According to revTPSS, substitutional Mo on the Ta site in cubic YTaW4 (F-43m) (1 in 4) has a density of electronic states g(E) within roughly 0.4 eV on either side of the Fermi level of 0.455 states/eV per atom.

According to DFT-PBEsol, substitutional Sb on the Se site in tetragonal Cd2SSe (P-4m2) (1 in 8) has a substitution energy of 2.39 eV.

At the PET-MAD-S 1.6 (machine-learned potential) level, hexagonal Ti2Nb3N5 (P-6m2) shows a c44 of 153.6 GPa and a Poisson's ratio (Voigt–Reuss–Hill average) of 0.196.

At the DFT (r2SCAN) level, the (010) surface of RuVO4 (Cmmm) (9.9 Å film) (remark: doubtful: it includes the strain energy of another functional's geometry) shows a γ_surf of 1.02 J/m2.

According to DFT-PBE, a neutral Hf vacancy (6-fold site) in cubic Hf2Mn (Fd-3m) (24-atom cell, Hf-rich) (remark: doubtful: it includes the strain energy of another functional's geometry) has a formation energy E_f of 2.44 eV.

According to DFT (r2SCAN), CdI2-type rhodium ditelluride has a theoretical VBM–CBM gap of 0.00 eV. In experiments on RhTe2 (Pa-3), the band gap is 0 eV (a metal, no gap).

According to DFT-PBE, orthorhombic SnGeSSe(110) surface (Pmc21) (11.7 Å film) has an electron affinity of 3.91 eV.

At the HSE06@PBE level, hafnon (hafnium silicate) shows a theoretical VBM–CBM gap of 7.48 eV. As measured, HfSiO4 (amorphous) has a band gap of 6.0 eV.

At the DFT-PBEsol level, rhombohedral InGaCuO4 (R3m) (remark: doubtful) shows a density of electronic states g(E) within roughly 0.4 eV on either side of the Fermi level of 0.279 states/eV per atom and a spin polarization around the Fermi energy of -59.66 %.

At the DFT-PBE level, monoclinic Pd2NiIr5Si8 (Cm) (remark: doubtful: it includes the strain energy of another functional's geometry) shows a formation enthalpy of -0.63 eV atom⁻¹.

According to DFT-PBEsol, wurtzite aluminum nitride(11-20) surface (P63mc) (4.7 Å film) has an ionisation energy of 5.43 eV. Experiment gives AlN (P63mc) an ionisation energy of 9.5 eV (air-exposed epitaxial film, unchanged after sputter and anneal, synchrotron ARUPS).

At the PBE+D3(BJ) level, a freestanding sheet of rhombohedral MoAsF (R3m) (1 layer) shows a formation enthalpy of -0.74 eV atom⁻¹.

At the DFT-PBE level, monoclinic Mn2SiGe (P21) shows a net spin moment of 0.50 Bohr magnetons per atom. When MnSi0.5Ge0.5 (alloy, B20 cubic chiral, P213) is measured, the saturation moment per atom is 0.5 μB (high-field magnetization).

At the DFT (LDA) level, monoclinic MgZnO2 (C2/m) shows a theoretical direct gap E_g,dir of 2.020 eV. Experiment gives MgZnO2 (alloy, P63mc) a band gap of 4.5 eV (film).

At the HSE06+D3(BJ) level, trigonal LaY3O6(11-20) surface (P3m1) (5.6 Å film) shows a theoretical direct gap E_g,dir of 3.672 eV.

According to DFT (r2SCAN), tetragonal WSi2 (I4/mmm) (under +1% of biaxial strain in the (001) plane) has a density of electronic states g(E) within roughly 0.4 eV on either side of the Fermi level of 0.103 states/eV per atom.